First-principles data

crystal & symmetry & method & result & lab value \\
\hline
Au7 Zn1 & C2/m & r2SCAN+rVV10 & net spin moment 0.00 μB/atom & - \\
Tl2Ba2CuO6 & I4/mmm & DFT (r2SCAN) & net spin moment 0.00 μB/atom & - \\
Ba1 Cu3 O4 & Cmmm & r2SCAN+rVV10 & atomic volume 14.7 A^3/atom & volume = 14.80 Å³/atom (diffraction) \\
O3 Sn1 Tl2 & Pnma & DFT (r2SCAN) & E_f -1.29 eV/atom & - \\
gallium(III) telluride(010) surface & Cc & the study of adsorption in HSE06 (starting from r2SCAN+rVV10's structures) & energy of sulfur adsorption with the Heyd–Scuseria–Ernzerhof (HSE06) functional 0.34 eV & - \\
diuranium pentoxide & Pbam & DFT (r2SCAN) & net spin moment 0.00 μB/atom & - \\
Mg1 O4 Sn1 Zn1 & P4122 & hybrid DFT (HSE06) & net spin moment 0.00 μB/atom & - \\
F48 Rh1 Sb7 Te16 & P1 & r2SCAN+rVV10 & E_f -1.94 eV/atom & - \\